{"formula": "MnHfO3", "sg": "R3c", "case": "Ga substituting for Mn, 1 in 8", "xc": "DFT-PBE", "length of lattice vector a [angstrom]": 5.396, "c-axis lattice parameter [angstrom]": 14.48, "mean dopant-site bond length (CN = 6) [angstrom]": 2.303, "volume change per atom [%]": 0.505}
{"formula": "germanium-I", "xc": "DFT-PBE", "length of lattice vector a [angstrom]": 5.766, "density [g/cc]": 5.034, "average nearest-neighbor distance [angstrom]": 2.497, "shortest distance between non-H atoms [angstrom]": 2.497, "measured": "a = 5.658 Å (diamond cubic, high purity), density = 5.3 g/cm³"}
{"formula": "orthorhombic Ti3WC2", "sg": "Ima2", "xc": "DFT-r2SCAN", "length of lattice vector a [angstrom]": 6.060, "lattice parameter b [angstrom]": 8.375, "c-axis lattice parameter [angstrom]": 6.042}
{"formula": "Ti4CdAlC2", "sg": "P-6m2", "case": "Fe substituting for Al, 1 in 4", "xc": "DFT-PBE", "length of lattice vector a [angstrom]": 3.073, "c-axis lattice parameter [angstrom]": 14.14, "mean dopant-site bond length (CN = 12) [angstrom]": 2.966, "volume change per atom [%]": -0.808}
{"formula": "Ir2PtNiSi4", "sg": "Pm", "case": "Al substituting for Si (site 2 of 4), 1 in 16", "xc": "DFT-PBE", "length of lattice vector a [angstrom]": 5.441, "lattice parameter b [angstrom]": 3.475, "c-axis lattice parameter [angstrom]": 6.043, "mean dopant-site bond length (CN = 8) [angstrom]": 2.599, "volume change per atom [%]": 0.357}
{"formula": "triclinic SnSi2Ge3", "sg": "P1", "xc": "DFT-PBEsol", "length of lattice vector a [angstrom]": 4.040, "lattice parameter b [angstrom]": 8.105, "c-axis lattice parameter [angstrom]": 9.075}
{"formula": "BiSb3Te6", "case": "substitutional iodine on the tellurium site (site 2 of 6) in a sheet, 1-in-12 replacement", "xc": "DFT-PBE", "length of lattice vector a [angstrom]": 4.451, "lattice parameter b [angstrom]": 7.551, "thickness excluding van der Waals radii [angstrom]": 7.599, "mean dopant-site bond length (CN = 3) [angstrom]": 3.250, "change in the in-plane area per atom [%]": 3.018}
{"formula": "orthorhombic ordered Ta0.5Nb0.5P", "sg": "Imm2", "xc": "DFT-PBEsol", "length of lattice vector a [angstrom]": 3.308, "lattice parameter b [angstrom]": 3.323, "c-axis lattice parameter [angstrom]": 11.30, "density [g/cc]": 8.980, "average nearest-neighbor distance [angstrom]": 2.514, "shortest interatomic distance [angstrom]": 2.513}
{"formula": "trigonal Si2CGe", "sg": "P3m1", "xc": "DFT-PBEsol", "length of lattice vector a [angstrom]": 3.450, "c-axis lattice parameter [angstrom]": 17.71}
{"formula": "orthorhombic Mg5ZnSe6", "sg": "Cmmm", "xc": "DFT-PBE", "length of lattice vector a [angstrom]": 5.485, "lattice parameter b [angstrom]": 16.45, "c-axis lattice parameter [angstrom]": 5.485}
{"formula": "trigonal ordered Mg1.5Zn0.5Si0.5Ge0.5O4", "sg": "P3m1", "xc": "DFT-r2SCAN", "length of lattice vector a [angstrom]": 5.960, "c-axis lattice parameter [angstrom]": 4.861}
{"formula": "rhombohedral Zr3CN", "sg": "R3c", "xc": "DFT-PBEsol", "length of lattice vector a [angstrom]": 5.656, "c-axis lattice parameter [angstrom]": 15.80}
{"formula": "trigonal ordered Zn0.25Cd0.75Se0.5Te0.5", "sg": "P3m1", "case": "substitutional aluminum on the cadmium site (next to 4 Te), 1-in-12 replacement", "xc": "DFT-PBE", "length of lattice vector a [angstrom]": 4.437, "c-axis lattice parameter [angstrom]": 14.67, "mean dopant-site bond length (CN = 4) [angstrom]": 2.668, "volume change per atom [%]": -0.441}
{"formula": "trigonal Al2NP", "sg": "P3m1", "case": "substitutional sulfur on the nitrogen site, 1-in-9 replacement", "xc": "DFT-PBEsol", "length of lattice vector a [angstrom]": 3.528, "c-axis lattice parameter [angstrom]": 5.781, "mean dopant-site bond length (CN = 4) [angstrom]": 2.441, "volume change per atom [%]": 4.269}
{"formula": "trigonal CoAl2", "sg": "P-3m1", "xc": "DFT-PBEsol", "length of lattice vector a [angstrom]": 2.758, "c-axis lattice parameter [angstrom]": 6.062}
{"formula": "fluorite-type strontium chloride", "sg": "Fm-3m", "case": "substitutional calcium on the strontium site, 1-in-16 replacement", "xc": "DFT-PBEsol", "length of lattice vector a [angstrom]": 6.892, "mean dopant-site bond length (CN = 8) [angstrom]": 2.914, "volume change per atom [%]": -0.712}
{"formula": "orthorhombic platinum silicide", "xc": "DFT-PBE", "length of lattice vector a [angstrom]": 5.661, "lattice parameter b [angstrom]": 3.626, "c-axis lattice parameter [angstrom]": 6.011, "density [g/cc]": 12.01, "average nearest-neighbor distance [angstrom]": 2.444, "average nearest-neighbor distance around Si (CN = 8) [angstrom]": 2.632, "measured": "a = 5.577, b = 3.587, c = 5.916 Å (diffraction, on the paper's own axes), density = 12.394 g/cm³ (MnP type, X-ray density)"}
{"formula": "Cs2TiCl6", "sg": "Fm-3m", "case": "Br substituting for Cl, 1 in 24", "xc": "DFT-PBEsol", "length of lattice vector a [angstrom]": 10.20, "mean shortest interatomic distance from the doping site [angstrom]": 2.520, "volume change per atom [%]": 0.680}
{"formula": "BaGe2", "sg": "Fddd", "xc": "DFT-PBEsol", "length of lattice vector a [angstrom]": 6.689, "lattice parameter b [angstrom]": 6.689, "c-axis lattice parameter [angstrom]": 14.65, "density [g/cc]": 5.728, "average nearest-neighbor distance [angstrom]": 2.766, "average nearest-neighbor distance around Ge (CN = 3) [angstrom]": 2.588, "measured": "BaGe2 (orthorhombic BaSi2 type, Pnma): density = 5.14 g/cm³"}
{"formula": "monoclinic Ti2NbTa2C5", "sg": "C2/m", "case": "substitutional boron on the carbon site (next to 1 Nb, 2 Ta and 3 Ti), dopant: B, 20%", "xc": "DFT-PBE", "length of lattice vector a [angstrom]": 10.45, "lattice parameter b [angstrom]": 3.149, "c-axis lattice parameter [angstrom]": 7.714, "mean dopant-site bond length (CN = 6) [angstrom]": 2.248, "volume change per atom [%]": 1.824}
{"formula": "rhombohedral GeSb2Se4", "sg": "R3m", "xc": "rev-vdW-DF2", "length of lattice vector a [angstrom]": 4.023, "c-axis lattice parameter [angstrom]": 39.03, "density [g/cc]": 5.755, "average nearest-neighbor distance [angstrom]": 2.792, "average interlayer distance d [angstrom]": 13.01}
{"formula": "hexagonal ordered Ta0.5Nb0.5C", "sg": "P-6m2", "xc": "DFT-PBE", "length of lattice vector a [angstrom]": 3.708, "c-axis lattice parameter [angstrom]": 4.423, "density [g/cc]": 9.392, "average nearest-neighbor distance [angstrom]": 2.141, "shortest interatomic distance [angstrom]": 2.141}
{"formula": "trigonal ordered Ga0.5Al0.5N", "sg": "P3m1", "case": "substitutional tin on the gallium site (site 1 of 2), dopant: Sn, 12.5%", "xc": "DFT (LDA)", "length of lattice vector a [angstrom]": 3.148, "c-axis lattice parameter [angstrom]": 10.26, "mean dopant-site bond length (CN = 4) [angstrom]": 2.094, "volume change per atom [%]": 2.961}
{"formula": "triclinic InGaAlAs3", "sg": "P1", "case": "substitutional germanium on the aluminum site (site 1 of 2), 1-in-4 replacement", "xc": "DFT-PBE", "length of lattice vector a [angstrom]": 4.194, "lattice parameter b [angstrom]": 7.248, "c-axis lattice parameter [angstrom]": 11.04, "mean dopant-site bond length (CN = 4) [angstrom]": 2.560, "volume change per atom [%]": 1.471}
{"formula": "orthorhombic PdAu2In3", "sg": "Cmmm", "case": "substitutional silver on the palladium site, 1-in-6 replacement", "xc": "DFT-PBEsol", "length of lattice vector a [angstrom]": 9.455, "lattice parameter b [angstrom]": 14.47, "c-axis lattice parameter [angstrom]": 3.727, "mean dopant-site bond length (CN = 9) [angstrom]": 2.938, "volume change per atom [%]": 0.966}
{"formula": "rhombohedral InGaSbBi", "sg": "R3m", "xc": "DFT-PBEsol", "length of lattice vector a [angstrom]": 4.527, "c-axis lattice parameter [angstrom]": 22.42}
{"formula": "tetragonal WReO6", "sg": "P4/mmm", "case": "substitutional fluorine on the oxygen site (next to 2 Re), 1-in-24 replacement", "xc": "DFT-PBE", "length of lattice vector a [angstrom]": 5.388, "c-axis lattice parameter [angstrom]": 3.851, "mean dopant-site bond length (CN = 2) [angstrom]": 2.087, "volume change per atom [%]": 0.725}
{"formula": "α-titanium", "case": "substitutional tantalum, 1-in-36 replacement", "xc": "DFT-PBE", "length of lattice vector a [angstrom]": 2.938, "c-axis lattice parameter [angstrom]": 4.663, "mean dopant-site bond length (CN = 12) [angstrom]": 2.917, "volume change per atom [%]": 0.186}
{"formula": "trigonal GST-225", "case": "substitutional tin on the antimony site, dopant: Sn, 12.5%", "xc": "rVV10", "length of lattice vector a [angstrom]": 4.328, "c-axis lattice parameter [angstrom]": 17.44, "mean dopant-site bond length (CN = 6) [angstrom]": 3.181, "volume change per atom [%]": -0.563}
{"formula": "tetragonal boron nitride", "sg": "I-4m2", "case": "substitutional silicon on the boron site, 12.5% Si doping, -2% biaxial strain in the (001) plane", "xc": "DFT-PBE", "length of lattice vector a [angstrom]": 2.511, "c-axis lattice parameter [angstrom]": 3.822, "mean dopant-site bond length (CN = 4) [angstrom]": 1.679, "volume change per atom [%]": 4.624}
{"formula": "cubic ZrCoBi", "sg": "F-43m", "case": "substitutional antimony on the bismuth site, 1-in-8 replacement", "xc": "DFT-PBEsol", "length of lattice vector a [angstrom]": 6.126, "mean dopant-site bond length (CN = 4) [angstrom]": 2.611, "volume change per atom [%]": -0.681}
{"formula": "WTi3O8", "sg": "Cmmm", "xc": "DFT-PBEsol", "length of lattice vector a [angstrom]": 6.537, "lattice parameter b [angstrom]": 6.653, "c-axis lattice parameter [angstrom]": 5.852}